DFT results

PET-OMat-S (machine-learned potential) predicts that CoAsS [P21/c] has a volume of 15 Å³ per atom. Experiment gives CoAsS (Pca21) a volume of 14.49 Å³/atom (diffraction).

DFT (PBEsol) gives BaPdBN [P4/nmm] a volume of 16 Å³ per atom.